First-principles data

rev-vdW-DF2 predicts that tetragonal RbLiSe in No. 129 has a formation energy per atom of -1.25 eV atom⁻¹.

r2SCAN gives zinc blende cadmium(II) telluride in No. 216 a mean κ_lat (T = 300 K) of 6.629 W/(m K) and an average lattice thermal conductivity of the isotopically pure crystal at 300 K of 6.781 W/(m K). Experiment gives it a thermal conductivity of 6.28 W/(m K).

HSE06 predicts that tetragonal TiNbRu2 in No. 123 (+3.6% shear deformation between [100] and [001]) has a D(E) averaged from about 0.2 eV below to about 0.2 eV above EF of 0.537 states/eV per atom, an avg. Fermi velocity vF of 4.802 10⁵ m/s, a strain energy of 6.134 meV/atom and a shear stress τ of 3.659 GPa.

r2SCAN gives monoclinic Ga2S3 in Cc a G_Hill of 27.01 GPa, a Hill Young's modulus EH of 65.54 GPa, a ν_VRH of 0.213, a longitudinal acoustic velocity (polycrystalline average) of 4.553 km s⁻¹, a polycrystalline transverse sound velocity of 2.749 km s⁻¹ and a θD from elastic constants of 323.5 K.

r2SCAN predicts that trigonal Ba3Se2Te in No. 164 has a θD from elastic constants of 200.9 K.

HISS predicts that rhombohedral InAl4PAs4 in No. 160 (+1.5% strain along [0001], no Poisson relaxation) has a calculated Eg of 1.70 eV.

WC gives tetragonal ordered Sn0.25Si0.25Ge0.5 in No. 115 (biaxial ε∥ = -1.5%, (001) plane) (remark: doubtful: the gap is so narrow that the bands may be crossed or inverted) a calculated direct gap Eg,dir of 0.058 eV.

r2SCAN+D4 predicts that orthorhombic gold(II) fluoride in No. 64 has a D(E) averaged from about 0.2 eV below to about 0.2 eV above EF of 0.455 states/eV per atom.

PBEsol predicts that TiNbVW in F-43m (+0.75% biaxial strain in the (001) plane) has a D(E) averaged from about 0.2 eV below to about 0.2 eV above EF of 1.642 states/eV per atom, an avg. Fermi velocity vF of 3.875 10⁵ m/s, a strain energy of 1.337 meV/atom and a mean biaxial stress (tension positive) of 1.857 GPa.

GFN1-xTB (tight binding) predicts that WZ aluminium arsenide (-2.4% axial strain in the [0001] direction) has a mean atomic volume of 21.4 Å³/atom. In the lab, unstrained AlAs (F-43m) shows a volume of 22.67 Å³/atom (diffraction).

PET-OMAD-S (machine-learned potential) gives rhombohedral GaAlB2N4 in No. 160 (pressurized to 6 GPa) a mean atomic volume of 8.2 Å³/atom.

PBEsol predicts that rhombohedral ZrNb2C2 in No. 166 has an electron-phonon resistivity at 300 K of 21.8 micro-ohm cm.

PBEsol gives Hg5SSe4 in R3m a G_Hill of 14.38 GPa, a Hill Young's modulus EH of 39.57 GPa, a C11 of 77.39 GPa, a C12 of 42.75 GPa, a C13 of 37.96 GPa and a C33 of 83.65 GPa.

r2SCAN gives hexagonal indium sesquioxide in No. 194 a mean atomic volume of 13.4 Å³/atom. In the lab, In2O3 (R-3c) shows a volume of 12.61 Å³/atom (diffraction).

HSE06 gives HgMg3Se3Te in P3m1 (+1.2% biaxial strain in the (11-20) plane) a lowest optical phonon frequency at Γ (imaginary shown as negative) of 26.58 cm^-1.

HSE06 gives rhombohedral CdZn2In2O6 in No. 160 (ε_biax = +3% in the (11-20) plane, all other strains zero) an average nearest-neighbor distance ⟨dNN⟩ of 2.080 Å, a smallest first-neighbour distance of oxygen of 1.988 Å and a longest center-to-vertex distance in the O coordination polyhedron of 2.252 Å.

HISS+SOC predicts that BeCdPo2 in Pmn21 has a lowest optical phonon frequency at Γ (imaginary shown as negative) of 26.97 cm^-1.

MGGAC predicts that monoclinic Mg2NbO3 in No. 12 has a D(E) averaged from about 0.4 eV below to about 0.4 eV above EF of 0.332 states/eV per atom.

PET-MAD-S 1.6 (machine-learned potential) gives tetragonal lithium azide in No. 140 a formation energy per atom of -0.09 eV atom⁻¹. Experiment gives LiN3 (C2/m) a formation enthalpy of 10.8 kJ/mol (298 K).

PBEsol gives tetragonal MgHgZn2Se4 in No. 115 (biaxial ε∥ = -1.5%, (001) plane) a calculated direct gap Eg,dir of 0.669 eV.

N12-SX gives monoclinic stannic oxide in No. 4 a calculated Eg of 3.81 eV. Measurements on SnO2 (rutile, P42/mnm) find a band gap of 3.5 eV.

HSE06 predicts that orthorhombic lanthanum gallium oxide in No. 62 (biaxial ε∥ = +1.5%, (001) plane) has a calculated Eg of 5.28 eV. As measured, unstrained LaGaO3 (orthorhombic perovskite, Pnma) has a band gap of 4.4 eV.

LDA gives monoclinic CaCd4Se4Te in No. 8 a D(E) averaged from about 0.4 eV below to about 0.4 eV above EF of 0.294 states/eV per atom.

r2SCAN gives SrLaPSe in R3m (+1.6% biaxial strain in the (0001) plane, other dimensions held) a strain energy of 6.244 meV/atom and a mean biaxial stress (tension positive) of 2.047 GPa.